Calculated properties

Crystal & Space group & System & lab value & Functional & Remark & Result \\
\hline
LaNi2N4 & I41/a & - & - & PBEsol & - & B$_0$ 145 GPa \\
Ru2PtAl3 & Cmmm & - & - & OFR2 & doubtful: the average over energy may be far from the value at the Fermi level itself, and can even change the other way & average DOS within approximately ±0.2 eV of the Fermi level 0.258 states/eV per atom \\
PdCs$_2$O$_2$ & Immm & - & - & HSE06 & - & computed direct band gap 2.645 eV \\
Hf3TaS2Te5Se & Pm & +3% biaxial strain in the (010) plane & - & r²SCAN+D3(BJ) & - & distance from Ta to its farthest first-shell neighbor 2.875 Å; strain component in the direction normal to (010) -0.919 % \\
NbZr$_2$Hf$_2$S$_{10}$ & P3m1 & +1% biaxial strain in (0001), no Poisson relaxation & - & r²SCAN+D3(BJ) & - & computed bandgap energy 0.00 eV \\
IrBaSiO$_6$ & P312 & - & - & PBEsol & doubtful & ΔH$_f$ -1.96 eV/atom \\
Na2SrSe2 & P-3m1 & +1% biaxial strain in the (11-20) plane & - & mTASK & doubtful & directionally averaged hole effective mass (harmonic mean) 1.060 m0 \\
BiLuO$_4$ & I4$_1$/amd & - & - & HSE06 & - & average volume per atom 15.1 Å^3/atom \\
PdNiAg$_2$Cs$_2$Se$_4$ & Pmm2 & - & - & BLYP & doubtful: it includes the strain energy of another functional's geometry & ΔH$_f$ -0.41 eV/atom \\
dicobalt boride (Co$_2$B) & I4/mcm & ε$_{biax}$ = +1.2% in the (001) plane & unstrained Co2B (tetragonal CuAl2-type, I4/mcm): ordered moment 0.8 μB (for Co) & LDA & - & average DOS within approximately ±0.2 eV of the Fermi level 1.147 states/eV per atom; near-E$_F$ spin polarization -46.99 %; largest local magnetic moment (spin contribution) 0.781 Bohr magnetons; E$_{MAE}$ (easy axis > 0) -0.028 meV per atom; magnetocrystalline anisotropy energy density (positive for an easy axis) -0.544 MJ/m³; orbital magnetic moment μ$_L$ of the most magnetic species 0.027 Bohr magnetons \\
Ag2AuIn4 & C2/m & - & - & PBEsol & - & average DOS within approximately ±0.2 eV of the Fermi level 0.392 states/eV per atom \\
HfFeMnSi$_2$ & I$\bar{4}$m2 & - & - & PBEsol+DMFT & - & highest long-lived on-site d-electron moment in the paramagnetic (PM) phase 1.993 Bohr magnetons; largest unscreened (instantaneous) d-shell local moment 2.554 Bohr magnetons \\
tungsten digermanide (WGe$_2$) & I4/mmm & ε$_{biax}$ = +1.2% in the (110) plane & - & HSE12s & - & computed bandgap energy 0.00 eV \\
InAuPd$_4$ & C2/m & ε$_{biax}$ = +0.8% in the (001) plane & - & r²SCAN & - & average volume per atom 16.2 Å^3/atom \\
Al$_5$Cu$_2$Co$_2$Ag & C2/m & - & - & MACE-MPA-0 (machine-learned potential) & - & lowest zone-center optical phonon frequency (negative if imaginary) 84.89 1/cm \\
Zr4B3C & Pm-3m & - & - & r²SCAN-L & - & reflectance (589 nm) 47.24 %; index of refraction n for 589 nm light 2.134; k at 589 nm 2.521; index of refraction n for 193 nm light 1.643; k at 193 nm 1.747 \\